Formula; Symmetry; Case; Method; Remark; Result; experiment
ordered K0.25Rb0.75SrBi; I4mm, #107; +2.4% biaxial strain in the (001) plane; DFT-PBEsol; -; volume 47.1 Å³/atom; -
Ni2AlSi2; P-3m1; -; DFT-PBEsol; without LO-TO splitting; highest-frequency Γ mode without LO–TO splitting 411 cm⁻¹; -
CdI2-type vanadium ditelluride; -; +2.25% shear strain between [1-100] and [11-20]; HSE06+D3(BJ); without LO-TO splitting; highest-frequency Γ mode without LO–TO splitting 287 cm⁻¹; -
Hf2VPt; P4/mmm, #123; -; OFR2; -; calculated energy gap 0.00 eV; -
La2Sc3In2N7; R3m, #160; -; DFT-PBEsol; -; lowest zone-centre optic mode frequency (negative when imaginary) 43.64 cm⁻¹; -
Zr3NbPd8; C2/m, #12; -; PET-MAD-S 1.6 (machine-learned potential); -; "shear modulus (VRH average) 44.29 GPa; E_VRH 121.0 GPa; Poisson's ratio from the Hill-averaged bulk and shear moduli 0.366; longitudinal wave velocity of the polycrystalline aggregate 4.579 km/s; aggregate shear-wave velocity VS 2.102 km/s; Debye temperature ΘD from the average sound velocity 275.3 K"; -
Na2LiNbS4; P-42m, #111; -; DFT-r2SCAN; without LO-TO splitting; highest-frequency Γ mode without LO–TO splitting 468 cm⁻¹; -
RuPt2AuAl2; P-4m2, #115; on the lattice of RuPt2CuAl2; DFT-r2SCAN; -; "mean NN distance 2.502 Å; average distance from the Au site to its 4 nearest neighbors 2.626 Å"; -
SrMg2Pb2; I4/mmm; -; PET-MAD-S 1.6 (machine-learned potential); -; volume 30.9 Å³/atom; -
MoSSe; Cm, #8; +0.75% biaxial strain in the (100) plane; HSE06+D3(BJ); -; calculated energy gap 1.15 eV; MoSSe (P3m1): optical gap = 1.68 eV (film, 1 layer, photoluminescence)
ZrGa2; P6/mmm, #191; +4.5% shear strain between [0001] and [11-20]; SOGGA; doubtful; average electron speed at the Fermi level 4.839 10⁵ m/s; -
MgCd2S3; Immm, #71; -; DFT (LDA); -; calculated energy gap 0.43 eV; -
La2Rh4NiPtB2; I4/mmm, #139; -; DFT-PBEsol; -; formation energy from the elements -0.67 eV/atom; -
ordered Hf0.25Zr0.75S0.25Te1.75; P3m1, #156; -; DFT-r2SCAN; -; density of states N(E) averaged over approximately EF ± 0.4 eV 0.247 states/eV per atom; -
K4OBrI; I4mm, #107; -; DFT-PBEsol; -; formation energy from the elements -1.48 eV/atom; -
Sr2AuP; R3m, #160; -; DFT-HSE06; -; calculated energy gap 0.86 eV; -
cesium cyanide; Pmmn, #59; -; r2SCAN+D3(BJ)-ATM; -; volume 30.9 Å³/atom; -
Hf2TiRh3Ni2B; Amm2; -; DFT-PBEsol; -; "density of states N(E) averaged over approximately EF ± 0.4 eV 0.472 states/eV per atom; shear modulus (VRH average) 105.1 GPa; E_VRH 272.1 GPa; frequency of the highest optical mode at Γ in the computed cell 515.3 cm⁻¹; energy relative to the composition-weighted average of Hf3Rh3Ni2B and Ti3Rh3Ni2B in their P-62m forms 12.92 meV atom⁻¹; Poisson's ratio from the Hill-averaged bulk and shear moduli 0.294"; -
V2PdAgS4; P-3m1, #164; -; PET-MAD-S 1.6 (machine-learned potential); -; volume 16.5 Å³/atom; -
Hf2NbN; Cmmm, #65; -; OFR2; -; "density of states N(E) averaged over approximately EF ± 0.2 eV 0.492 states/eV per atom; average electron speed at the Fermi level 3.712 10⁵ m/s"; -
barium aluminum niobate; Fm-3m, #225; -; OFR2; doubtful; effective mass of electrons 1.02 m₀; -
Cs2MnI5Br; I4mm; -; PET-OMat-S (machine-learned potential); -; volume 43.5 Å³/atom; -
B19 TiAu martensite; -; -; DFT-r2SCAN; doubtful: the average over energy may be far from the value at the Fermi level itself, and can even change the other way; density of states N(E) averaged over approximately EF ± 0.2 eV 0.739 states/eV per atom; -
Hf2ZrC3; I4/mmm, #139; -; DFT-r2SCAN; -; (ρλ)_c 29.15 10⁻¹⁶ Ω m²; -
LiAgGeO3; P2_12_12_1, #19; -; DFT (LDA); doubtful: it includes the strain energy of another functional's geometry; formation energy from the elements -1.57 eV/atom; -
Si7C5; P31m; -; DFT (LDA); -; static k value 12.4; -
YGaO3; R3c, #161; -; mBJ; -; hole eff. mass (directional harmonic avg.) 2.529 m₀; -
TiZrNi; I4mm; -; SevenNet-0 (machine-learned potential); -; B0 114 GPa; -
KCaBiI6; P312, #149; -; DFT-r2SCAN; without LO-TO splitting; highest-frequency Γ mode without LO–TO splitting 178 cm⁻¹; -
LiNbO3-type zinc metastannate; -; +1% biaxial strain in the (11-20) plane; DFT-r2SCAN; -; static k value 16.4; -
Sc3TaO7; C222_1, #20; -; TASK; -; hole eff. mass (directional harmonic avg.) 1.985 m₀; -
NbNi; Pmma, #51; -; PET-OMat-S (machine-learned potential); -; formation energy from the elements -0.14 eV/atom; Nb6.5Ni6.5 (alloy, R-3m): formation enthalpy = -293.8 kJ/mol (calorimetry)